Calculated properties

Formula  Space group  System  Functional  Remark  Result  expt.
tetragonal Hg2 S1 Se1  P-4m2, no. 115  -  PBEsol  -  a 4.253 Å; c-axis lattice parameter 6.021 Å; ρ_calc 7.809 g/cc; mean NN distance 2.585 Å; shortest Se–neighbor distance in the first coordination shell 2.649 Å; distance from Se to its farthest first-shell neighbor 2.649 Å  -
cubic Bi1 Hg1 Mg1  F-43m, no. 216  -  r2SCAN+D3(BJ)  -  DOS near EF (about ±0.2 eV) 0.555 states/eV per atom  -
H2ZnO2  -  sheet, +2% biaxial strain in its plane  r2SCAN  -  lowest zone-centre optic mode frequency (negative when imaginary) 220.4 1/cm  -
CdSb2TiS6  R3  -  SevenNet-l3i5 (machine-learned potential)  -  average volume per atom 24.0 A^3/atom  -
CoCdO2  R-3m  on the lattice of CoNiO2  RPBE  -  DOS near EF (about ±0.2 eV) 0.881 states/eV per atom; average Fermi velocity 0.935 10⁵ m/s; spin polarisation of the electronic states near the Fermi level -96.06 %; maximum atom-resolved spin moment 2.553 μB  -
cubic K2 Te1  Fm-3m, no. 225  +0.5% biaxial strain parallel to (110)  PBE  -  average volume per atom 46.9 A^3/atom  unstrained K2 Te1 (Fm-3m): volume 45.15 Å³/atom (diffraction)
hexagonal Al3 Zr4  P6/mmm, no. 191  -1.2% biaxial strain parallel to (0001)  EAM (force field)  doubtful: it relaxed to a cell whose proportions differ from the given one's by over 8%  average volume per atom 20.2 A^3/atom  -
triclinic S1 Se5  P1, no. 1  under uniaxial strain of -1% in the [001] direction  rev-vdW-DF2  -  electron band mass 0.15 m_0  -
moissanite-6H (SiC)  -  starting from the P63mc structure  PBE  -  energy relative to the Cm phase -627.6 meV atom⁻¹  -
trigonal Al1 N3 Sc2  P-3m1, no. 164  -  PBE  -  electron band mass 0.30 m_0  -
tetragonal SrTiO3  I4/mcm  -1% biaxial strain in the (001) plane  PBE  -  average volume per atom 12.1 A^3/atom  unstrained SrTiO3 (I4/mcm): volume 11.84 Å³/atom (diffraction)
orthorhombic Mn1 Ni2 O3  Immm, no. 71  -  r2SCAN  -  net spin moment 0.00 Bohr magnetons per atom  -
rhombohedral Sb1 Te3 Tl3  R3m, no. 160  -  GLLB-SC  -  electron band mass 0.22 m_0  -
ZnI2  -  sheet  vdW-DF-C09  -  ionization energy 5.65 eV  -
In2GaP2As  P3m1  -  PBEsol  -  Hill-averaged shear modulus GH 33.29 GPa; E_VRH 85.45 GPa; elastic stiffness constant C11 114.0 GPa; elastic stiffness constant C12 42.49 GPa; elastic stiffness constant C13 37.13 GPa; elastic stiffness constant C33 130.9 GPa  -
tetragonal Pt1 Ru1  P4/mmm, no. 123  -0.8% biaxial strain parallel to (001)  r2SCAN  without LO-TO splitting  highest optical phonon frequency at Γ 207 1/cm  -